## InGaAl2N4 [P3m1], (11-20) surface, 6.5 Å film
LDA results
E_vac − E_CBM: 4.5 eV

## trigonal magnesium germanium nitride (MgGeN2) [P3m1], (11-20) slab, 6.4 Å thick
HSE06@PBE results
theoretical band gap: 2.3 eV
measured: MgGeN2 (Pna21): band gap 4.28 eV (film, optical transmittance)

## La2YScO6 [Cm], (010) surface, 5.6 Å film
HSE06 results
theoretical band gap: 3.5 eV

## hcp Co [P63/mmc], (0001) surface, 12.1 Å film
PBE results
DOS within ~0.2 eV of EF: 0.833 states/eV per atom
spin polarization near the Fermi level: -64.39 %
highest spin moment of any atom: 1.808 Bohr magnetons

## LaSbO4 [Pbcn], Ta substituting for Sb, 1 in 8
PBE results
theoretical largest Eg near the Fermi energy: 3.218 eV
theoretical energy separation between the highest filled and lowest empty states: 3.218 eV

## r-boron nitride [R3m], O_i× center, supercell size: 50 atoms
optB86b-vdW results
theoretical largest Eg near the Fermi energy: 3.283 eV
theoretical energy separation between the highest filled and lowest empty states: 3.283 eV
measured: undoped BN (3-layer polytype, R3m): optical gap 5.95 eV (8 K, micro-photoluminescence)

## C49 hafnium disilicide [Cmcm], (001) slab, 5.5 Å thick
r2SCAN results
work function Φ: 4.4 eV
measured: HfSi2 (Cmcm): work function 4.51 eV (298 K)

## GaAlP2 [R3m], (11-20) surface, 7.7 Å film
PET-OMat-S (machine-learned potential) results
surface formation energy: 0.8 J/m²

## HfZrTi2O8 [Cmm2], V substituting for Ti (site 1 of 2), 12.5% V
r2SCAN results
total spin magnetic moment of the cell: 1 Bohr magnetons
highest spin moment of any atom: 0.805 Bohr magnetons

## cuprite-type silver(I) oxide, (111) slab, 8.0 Å thick
LDA results
average nearest-neighbor distance: 2.015 Å
slab thickness d between the centres of the outermost atoms: 6.621 Å
separation of the closest pair of atoms: 1.988 Å

## tetragonal Si3C [P-4m2], C_Si× center (next to 2 C), (001)-oriented, in-plane biaxial strain of +1.2%, supercell size 32 atoms
WC results
DOS within ~0.4 eV of EF: 0.140 states/eV per atom

## monoclinic Zr2HfN3 [P21/m], V_N× center (next to 3 Hf and 3 Zr), 24-atom supercell, referenced to the pure elements
MACE-MPA-0 (machine-learned potential) results
formation energy E_f: 3.2 eV

## orthorhombic Ti3CN2 [Immm], (001) slab, 13.6 Å thick
PBE results
work function Φ: 2.9 eV

## rhombohedral PtCo3Si4 [R3]
PBE results
average volume per atom: 12 Å3/atom

## zinc-blende boron phosphide [F-43m], (110) slab, 6.4 Å thick
PBE results
E_vac − E_CBM: 5.1 eV

## trigonal Al2SrSi2 [P-3m1], Zn_Al center, 1 of 12 replaced
PBEsol results
a-axis lattice constant: 4.166 Å
c lattice constant: 7.363 Å
average distance from the dopant site to its 4 nearest neighbors: 2.536 Å
relative variation of the volume per atom: -0.117 %

## rutile-type silica, (001) slab, 5.4 Å thick
r2SCAN+D4 results
E_vac − E_CBM: 3.4 eV
measured: SiO2 (phase not stated): electron affinity 0.9 eV

## Cd2SSe [P3m1], neutral Se vacancy, 36-atom cell
HSE06 results
theoretical largest Eg near the Fermi energy: 2.208 eV
theoretical energy separation between the highest filled and lowest empty states: 2.208 eV

## cubic Al4NiCo3Mn4Si4 [P-43m]
PET-OMat-S (machine-learned potential) results
average volume per atom: 11 Å3/atom

## W2Mo2S7Se [Pm]
PET-OMAD-S+D3(BJ) (machine-learned potential) results
average volume per atom: 17 Å3/atom

## ZnTe [F-43m], (110) surface, 8.7 Å film
PBE results
E_vac − E_CBM: 3.5 eV
measured: ZnTe (cubic, F-43m): electron affinity 3.5 eV

## cubic lithium fluoride (LiF) [Fm-3m], F_i× center, supercell size: 32 atoms
r2SCAN+rVV10 results
total spin magnetic moment of the cell: 1 Bohr magnetons
highest spin moment of any atom: 0.435 Bohr magnetons

## monoclinic Ag2Li [P2/m]
PBE+D3 results
DOS within ~0.2 eV of EF: 0.262 states/eV per atom

## CrMnTe2 [P-3m1], (11-20) surface, 8.4 Å film
LDA results
net magnetic moment μ: 2.0 μB/atom